Relaxed structures from a DFT study of interstitial Li in InN (P63mc)

They can include metastable forms and reference structures, such as a clean host or a free molecule. Learned potentials proposed many of the starting structures, and made any amorphous part.

A periodic cell (In36LiN36, charge +1), relaxed in r2SCAN:
73
Lattice="10.6423 0 0 5.3212 9.2165 0 0 0 11.4437" pbc="T T T"
Li 5.327 9.211 1.508
N 10.658 1.958 2.119
N 3.581 2.065 2.144
N 7.087 2.066 2.143
N 5.335 5.099 2.143
N 7.026 8.248 2.118
N 14.277 8.239 2.12
N 8.879 5.123 2.151
N 12.43 5.123 2.151
N 10.653 8.198 2.151
In 5.333 1.031 2.848
In 3.562 4.1 2.849
In 10.654 4.07 2.819
In 8.852 7.188 2.817
In 12.45 7.186 2.822
In 1.87 1.077 2.927
In 8.796 1.076 2.927
In 7.105 4.099 2.852
In 5.332 7.074 2.928
N 5.342 1.04 5.013
N 3.572 4.104 5.014
N 7.111 4.104 5.017
N 10.662 4.093 4.986
N 8.876 7.185 4.984
N 12.446 7.185 4.989
N 1.802 1.04 5.063
N 8.881 1.038 5.061
N 5.341 7.169 5.062
In 3.584 2.068 5.735
In 7.1 2.067 5.736
In 10.662 2.067 5.728
In 5.341 5.114 5.737
In 8.891 5.133 5.675
In 12.434 5.13 5.675
In 7.121 8.2 5.729
In 10.66 8.202 5.674
In 14.204 8.199 5.73
N 8.879 5.122 7.846
N 12.431 5.12 7.845
N 10.653 8.2 7.845
N 3.565 2.054 7.894
N 7.105 2.052 7.896
N 10.654 2.055 7.893
N 5.334 5.12 7.897
N 7.11 8.193 7.893
N 14.199 8.194 7.895
In 10.654 4.117 8.537
In 8.895 7.163 8.537
In 12.412 7.162 8.533
In 1.79 1.03 8.56
In 5.334 1.02 8.57
In 8.879 1.029 8.566
In 3.554 4.104 8.569
In 7.114 4.103 8.567
In 5.333 7.17 8.566
N 1.789 1.031 10.739
N 5.343 1.032 10.739
N 8.901 1.027 10.747
N 3.567 4.109 10.738
N 7.117 4.107 10.736
N 10.66 4.141 10.712
N 5.341 7.192 10.747
N 8.919 7.158 10.711
N 12.402 7.158 10.707
In 10.667 2.121 11.35
In 7.173 8.174 11.347
In 14.148 8.167 11.345
In 3.569 2.06 11.418
In 7.117 2.059 11.418
In 5.343 5.132 11.418
In 8.882 5.127 11.427
In 12.441 5.127 11.425
In 10.662 8.208 11.425

A periodic cell (In70LiN70, charge +1), relaxed in r2SCAN:
141
Lattice="10.6423 6.1444 -5.7219 3.5474 12.2887 5.7219 12.4161 -3.0722 5.7219" pbc="T T T"
Li 10.638 6.138 -4.213
N 8.953 5.169 -3.602
N 12.328 5.17 -3.6
N 10.642 8.093 -3.601
In 7.135 4.12 -2.904
In 10.641 3.985 -2.798
In 8.772 7.223 -2.799
In 12.511 7.224 -2.798
N 1.766 1.018 -0.702
N 7.112 4.104 -0.734
N 10.643 4.084 -0.663
N 14.173 4.106 -0.729
N 17.73 4.097 -0.708
N 8.86 7.173 -0.664
N 12.43 7.175 -0.662
N 15.965 7.171 -0.708
N 10.644 10.22 -0.729
N 14.194 10.238 -0.708
N 12.414 13.304 -0.709
In 3.55 2.049 -0.025
In 10.635 2.025 0.008
In 7.098 2.057 -0.028
In 14.183 2.058 -0.027
In 5.331 5.117 -0.028
In 8.866 5.118 0.007
In 12.419 5.12 0.011
In 15.952 5.123 -0.025
In 19.503 5.118 -0.018
In 7.072 8.197 0.008
In 10.644 8.195 0.011
In 14.212 8.205 0.017
In 17.736 8.191 -0.008
In 8.874 11.254 -0.027
In 12.414 11.252 -0.025
In 15.963 11.263 -0.008
In 14.184 14.33 -0.019
N 3.585 2.069 2.146
N 7.107 2.056 2.143
N 14.205 2.058 2.144
N 17.76 2.053 2.147
N 5.333 5.128 2.143
N 15.947 5.128 2.146
N 12.414 11.248 2.146
N 8.885 11.274 2.144
N 10.658 14.355 2.147
N 5.297 -1.016 2.153
N 10.641 2.048 2.169
N 1.768 5.095 2.153
N 8.867 5.12 2.167
N 12.41 5.122 2.172
N 19.47 5.139 2.153
N 7.094 8.192 2.168
N 10.64 8.188 2.172
N 14.19 8.193 2.178
N 17.727 8.196 2.161
N 21.289 8.167 2.156
N 15.961 11.255 2.16
N 19.506 11.262 2.163
N 14.185 14.292 2.152
N 17.717 14.354 2.156
In 5.347 1.031 2.846
In 12.428 1.042 2.826
In 15.978 1.027 2.835
In 3.566 4.115 2.846
In 17.706 4.099 2.845
In 23.058 7.12 2.823
In 7.116 10.243 2.825
In 21.281 10.226 2.842
In 8.878 13.325 2.835
In 12.402 13.285 2.845
In 19.496 13.317 2.842
In 17.695 16.41 2.823
In 8.868 1.023 2.851
In 7.095 4.097 2.853
In 10.637 4.096 2.856
In 14.186 4.1 2.852
In 5.32 7.169 2.851
In 8.866 7.165 2.856
In 12.416 7.169 2.863
In 15.961 7.168 2.861
In 19.494 7.184 2.854
In 10.643 10.237 2.852
In 14.187 10.24 2.861
In 17.733 10.239 2.855
In 15.969 13.291 2.854
N 10.65 -2.055 5.027
N 8.867 1.019 5.021
N 15.97 1.022 5.007
N 12.421 1.072 5
N 7.091 4.093 5.021
N 10.636 4.098 5.023
N 14.192 4.101 5.019
N 17.732 4.094 5.014
N 5.317 7.167 5.02
N 8.868 7.16 5.022
N 12.415 7.166 5.031
N 15.964 7.167 5.031
N 19.508 7.163 5.024
N 3.547 10.249 5.027
N 7.141 10.218 4.999
N 10.649 10.238 5.019
N 14.19 10.24 5.031
N 17.734 10.237 5.026
N 21.277 10.227 5.011
N 8.871 13.317 5.007
N 12.413 13.307 5.014
N 15.959 13.31 5.023
N 19.497 13.311 5.011
N 23.012 13.285 4.993
In 12.417 -0.949 5.627
In 5.387 11.227 5.626
In 24.762 14.296 5.625
In 10.629 2.058 5.708
In 14.209 2.061 5.706
In 8.863 5.117 5.715
In 12.413 5.116 5.706
In 15.961 5.12 5.716
In 7.097 8.175 5.707
In 10.637 8.191 5.706
In 14.188 8.191 5.716
In 17.736 8.193 5.717
In 23.049 11.241 5.698
In 8.89 11.274 5.706
In 12.416 11.262 5.716
In 15.964 11.263 5.717
In 19.509 11.263 5.7
In 21.26 14.34 5.698
N 12.411 5.105 7.875
N 15.956 5.111 7.887
N 10.626 8.196 7.875
N 14.182 8.188 7.894
N 17.741 8.189 7.893
N 12.404 11.264 7.887
N 15.961 11.27 7.893
N 19.515 11.268 7.872
In 12.393 7.155 8.539
In 14.18 4.08 8.565
In 15.96 7.161 8.563
In 10.623 10.241 8.565
In 14.182 10.242 8.564
In 17.743 10.245 8.558

A periodic cell (In36LiN36, charge +1), relaxed in HSE06:
73
Lattice="10.6423 0 0 5.3212 9.2165 0 0 0 11.4437" pbc="T T T"
Li 5.327 9.211 1.508
N 10.662 1.962 2.12
N 3.585 2.069 2.144
N 7.091 2.07 2.143
N 5.34 5.103 2.143
N 14.282 8.243 2.12
N 7.03 8.252 2.119
N 8.883 5.127 2.151
N 12.434 5.127 2.151
N 10.658 8.202 2.151
In 5.337 1.035 2.848
In 3.566 4.103 2.849
In 10.658 4.073 2.818
In 8.856 7.192 2.817
In 12.454 7.189 2.822
In 1.873 1.081 2.927
In 8.8 1.079 2.926
In 7.109 4.103 2.852
In 5.337 7.077 2.928
N 5.338 1.036 5.013
N 3.568 4.1 5.014
N 7.106 4.1 5.017
N 10.657 4.09 4.986
N 8.871 7.182 4.984
N 12.441 7.181 4.989
N 1.797 1.036 5.063
N 8.877 1.034 5.061
N 5.337 7.165 5.062
In 3.58 2.064 5.734
In 7.097 2.063 5.736
In 10.658 2.063 5.728
In 5.337 5.11 5.737
In 8.887 5.13 5.675
In 12.43 5.127 5.674
In 7.117 8.196 5.728
In 10.656 8.199 5.674
In 14.2 8.196 5.729
N 8.883 5.127 7.846
N 12.435 5.124 7.846
N 10.658 8.204 7.845
N 3.57 2.058 7.895
N 7.109 2.056 7.896
N 10.659 2.059 7.893
N 5.338 5.124 7.897
N 7.114 8.197 7.893
N 14.203 8.197 7.895
In 10.658 4.12 8.537
In 8.899 7.167 8.536
In 12.416 7.166 8.532
In 1.794 1.033 8.56
In 5.338 1.023 8.57
In 8.883 1.032 8.566
In 3.558 4.107 8.569
In 7.118 4.107 8.566
In 5.338 7.173 8.566
N 1.785 1.027 10.739
N 5.338 1.028 10.74
N 8.896 1.023 10.747
N 3.562 4.105 10.739
N 7.112 4.103 10.736
N 10.656 4.137 10.713
N 5.337 7.188 10.748
N 8.915 7.155 10.712
N 12.398 7.154 10.707
In 10.663 2.118 11.349
In 7.169 8.171 11.347
In 14.144 8.163 11.345
In 3.564 2.056 11.418
In 7.114 2.056 11.418
In 5.339 5.129 11.418
In 8.878 5.123 11.426
In 12.437 5.123 11.425
In 10.658 8.205 11.425

A periodic cell (In36LiN36, net moment 1 μB), relaxed in HSE06:
73
Lattice="10.6423 0 0 5.3212 9.2165 0 0 0 11.4437" pbc="T T T"
Li 5.328 9.21 1.514
N 10.659 1.962 2.121
N 3.582 2.065 2.145
N 7.089 2.067 2.146
N 5.337 5.101 2.145
N 7.029 8.247 2.119
N 14.28 8.242 2.12
N 8.88 5.125 2.15
N 12.432 5.125 2.151
N 10.656 8.2 2.151
In 5.335 1.032 2.849
In 3.564 4.1 2.849
In 10.655 4.074 2.822
In 8.857 7.188 2.821
In 12.451 7.186 2.824
In 1.87 1.077 2.924
In 8.798 1.077 2.924
In 7.106 4.1 2.852
In 5.335 7.075 2.925
N 5.34 1.037 5.013
N 3.57 4.102 5.013
N 7.109 4.102 5.016
N 10.66 4.092 4.988
N 8.875 7.183 4.987
N 12.444 7.183 4.991
N 1.8 1.038 5.058
N 8.878 1.037 5.058
N 5.339 7.166 5.058
In 3.582 2.066 5.733
In 7.099 2.065 5.734
In 10.66 2.063 5.725
In 5.339 5.112 5.735
In 8.889 5.13 5.678
In 12.434 5.129 5.678
In 7.119 8.198 5.725
In 10.659 8.201 5.678
In 14.204 8.198 5.727
N 8.881 5.125 7.849
N 12.432 5.123 7.849
N 10.656 8.2 7.849
N 3.567 2.056 7.892
N 7.106 2.054 7.894
N 10.656 2.058 7.889
N 5.335 5.121 7.894
N 7.113 8.195 7.889
N 14.2 8.195 7.892
In 10.656 4.117 8.54
In 8.896 7.165 8.54
In 12.415 7.164 8.537
In 1.791 1.031 8.557
In 5.335 1.022 8.569
In 8.881 1.03 8.562
In 3.555 4.105 8.569
In 7.114 4.104 8.567
In 5.335 7.17 8.562
N 1.787 1.03 10.736
N 5.34 1.03 10.739
N 8.897 1.028 10.743
N 3.563 4.108 10.738
N 7.115 4.106 10.736
N 10.659 4.136 10.716
N 5.34 7.189 10.743
N 8.913 7.16 10.715
N 12.405 7.16 10.712
In 7.167 8.175 11.347
In 14.152 8.169 11.346
In 3.567 2.058 11.419
In 7.115 2.058 11.419
In 10.665 2.116 11.35
In 5.341 5.13 11.419
In 8.881 5.126 11.426
In 12.439 5.127 11.425
In 10.66 8.206 11.426

A periodic cell (In36LiN36, charge +1), relaxed in DD-RSH-CAM with forces of up to 0.13 eV/Å left:
73
Lattice="10.6423 0 0 5.3212 9.2165 0 0 0 11.4437" pbc="T T T"
Li 5.327 9.211 1.508
N 10.662 1.962 2.12
N 3.585 2.068 2.144
N 7.091 2.069 2.144
N 5.34 5.103 2.143
N 14.282 8.243 2.12
N 7.03 8.252 2.119
N 8.883 5.127 2.151
N 12.434 5.127 2.151
N 10.658 8.202 2.151
In 5.337 1.035 2.848
In 3.566 4.103 2.849
In 10.658 4.073 2.818
In 8.856 7.192 2.817
In 12.454 7.189 2.821
In 1.873 1.081 2.927
In 8.8 1.079 2.926
In 7.109 4.103 2.852
In 5.337 7.077 2.927
N 5.338 1.036 5.013
N 3.568 4.1 5.014
N 7.106 4.1 5.017
N 10.657 4.09 4.987
N 8.871 7.182 4.985
N 12.441 7.181 4.989
N 1.797 1.036 5.064
N 8.877 1.034 5.062
N 5.337 7.165 5.063
In 3.58 2.064 5.734
In 7.097 2.063 5.736
In 10.658 2.063 5.728
In 5.337 5.11 5.736
In 8.887 5.13 5.674
In 12.43 5.127 5.674
In 7.117 8.196 5.728
In 10.656 8.199 5.673
In 14.2 8.196 5.729
N 8.883 5.126 7.847
N 12.435 5.124 7.846
N 10.658 8.203 7.846
N 3.569 2.058 7.895
N 7.109 2.056 7.897
N 10.659 2.059 7.893
N 5.338 5.124 7.897
N 7.114 8.197 7.894
N 14.203 8.197 7.895
In 10.658 4.12 8.537
In 8.899 7.167 8.536
In 12.416 7.166 8.532
In 1.794 1.033 8.559
In 5.338 1.023 8.569
In 8.883 1.032 8.566
In 3.557 4.107 8.569
In 7.118 4.107 8.566
In 5.338 7.173 8.566
N 1.785 1.027 10.739
N 5.339 1.028 10.74
N 8.896 1.023 10.747
N 3.562 4.105 10.739
N 7.113 4.103 10.736
N 10.656 4.137 10.713
N 5.337 7.188 10.748
N 8.915 7.155 10.712
N 12.398 7.154 10.708
In 10.663 2.118 11.349
In 7.169 8.171 11.346
In 14.144 8.163 11.345
In 3.564 2.056 11.418
In 7.114 2.056 11.418
In 5.339 5.129 11.417
In 8.878 5.123 11.426
In 12.437 5.123 11.425
In 10.658 8.205 11.425

A periodic cell (In36LiN36, net moment 1 μB), relaxed in DD-RSH-CAM with forces of up to 0.13 eV/Å left:
73
Lattice="10.6423 0 0 5.3212 9.2165 0 0 0 11.4437" pbc="T T T"
Li 5.328 9.21 1.515
N 10.658 1.96 2.12
N 3.581 2.065 2.145
N 7.088 2.066 2.146
N 5.336 5.101 2.145
N 7.027 8.248 2.118
N 14.281 8.243 2.12
N 8.88 5.124 2.151
N 12.432 5.124 2.151
N 10.656 8.2 2.151
In 5.334 1.033 2.849
In 3.564 4.099 2.849
In 10.655 4.073 2.821
In 8.856 7.188 2.82
In 12.452 7.187 2.823
In 1.869 1.077 2.924
In 8.798 1.077 2.924
In 7.106 4.1 2.852
In 5.334 7.075 2.925
N 5.34 1.038 5.014
N 3.57 4.102 5.014
N 7.109 4.103 5.017
N 10.661 4.092 4.988
N 8.875 7.184 4.987
N 12.445 7.183 4.991
N 1.801 1.038 5.059
N 8.878 1.037 5.059
N 5.339 7.165 5.059
In 3.582 2.066 5.733
In 7.099 2.065 5.734
In 10.661 2.063 5.725
In 5.339 5.112 5.735
In 8.889 5.131 5.678
In 12.434 5.129 5.677
In 7.118 8.198 5.725
In 10.66 8.201 5.677
In 14.204 8.198 5.727
N 8.881 5.125 7.85
N 12.432 5.123 7.849
N 10.656 8.2 7.849
N 3.567 2.056 7.893
N 7.105 2.054 7.895
N 10.656 2.058 7.89
N 5.335 5.121 7.895
N 7.113 8.194 7.89
N 14.2 8.195 7.893
In 10.656 4.117 8.54
In 8.896 7.165 8.54
In 12.415 7.164 8.537
In 1.791 1.031 8.557
In 5.335 1.022 8.569
In 8.88 1.03 8.562
In 3.555 4.105 8.569
In 7.114 4.104 8.567
In 5.335 7.17 8.561
N 1.788 1.03 10.736
N 5.34 1.03 10.739
N 8.897 1.028 10.743
N 3.564 4.108 10.739
N 7.115 4.106 10.736
N 10.659 4.137 10.716
N 5.34 7.189 10.743
N 8.914 7.16 10.715
N 12.405 7.16 10.713
In 10.665 2.116 11.35
In 7.167 8.175 11.347
In 14.153 8.17 11.345
In 3.567 2.058 11.418
In 7.115 2.058 11.419
In 5.341 5.131 11.418
In 8.881 5.127 11.426
In 12.439 5.127 11.425
In 10.66 8.206 11.425
